Computed values

CeCuSi in P6$_3$/mmc, No. 194 by GGA-PBEsol -> net spin moment 0.30 Bohr magnetons per atom [experimental value: saturation moment per atom = 0.4 μB (powder, 4.2 K, magnetization to 35 T extrapolated to zero field)]
CdZn3O4 in R-3m by GGA-PBEsol -> heat of formation -1.26 eV atom⁻¹
Na$_2$TiTeO$_6$ in R3, No. 146 by HSE06 hybrid DFT -> computed band gap 4.43 eV
TaVIr$_2$ in I$\bar{4}$m2, No. 119 by rMS-RPBEl -> atomic volume 14.7 Å³ per atom
Ti$_3$AlCN MAX phase in P$\bar{3}$m1, No. 164 by r2SCAN meta-GGA -> electron-phonon resistivity at 300 K 49.3 μΩ·cm [experimental value: Ti3AlCN (alloy, P63/mmc): resistivity = 40 μΩ cm (300 K)]
YScAl$_2$N$_4$ in C2/m, No. 12, (010) plane strained biaxially by -1.2% by r2SCAN meta-GGA -> computed direct gap E$_g$,dir 2.082 eV
rock salt yttrium mononitride, +1.5% [001] uniaxial strain by HISS -> atomic volume 14.6 Å³ per atom [experimental value: unstrained YN (Fm-3m): volume = 14.65 Å³/atom (diffraction)]
TaNb$_2$Mo$_3$ in Cmmm, No. 65 by HSE06 hybrid DFT -> atomic volume 16.5 Å³ per atom
HfRu2Ti in P4/mmm, on the lattice of HfRu2In by PBEsol+SOC -> N(E) within ~0.2 eV of E$_F$ 0.256 states/eV per atom
SrAs$_2$Sc$_2$O$_7$ in R32, No. 155 by HSE06 hybrid DFT -> computed band gap 5.33 eV
ordered K$_{0.5}$Li$_{0.5}$BO$_2$ in I$\bar{4}$, No. 82 by r2SCAN meta-GGA -> atomic volume 9.0 Å³ per atom
BaSeI in Immm, No. 71 by PBE0 -> computed direct gap E$_g$,dir 3.788 eV
CdInGaSe$_2$Te$_2$ in C2, No. 5 by SOGGA11 (remark: doubtful: it includes the strain energy of another functional's geometry) -> heat of formation -0.38 eV atom⁻¹
KAgC$_2$ in P4$_2$/mmc, No. 131 by r2SCAN meta-GGA (remark: without LO-TO splitting) -> ω$_{max}$(Γ) 2035 cm^-1 [experimental value: KAgC2 (P4/mmm): highest zone-centre phonon = 1963 cm⁻¹ (Raman)]
Y$_3$SbTe$_2$ in P$\bar{3}$m1, No. 164 by DFT-LDA -> N(E) within ~0.2 eV of E$_F$ 0.458 states/eV per atom
VCuAl in P4/nmm, No. 129 by WC -> N(E) within ~0.2 eV of E$_F$ 0.507 states/eV per atom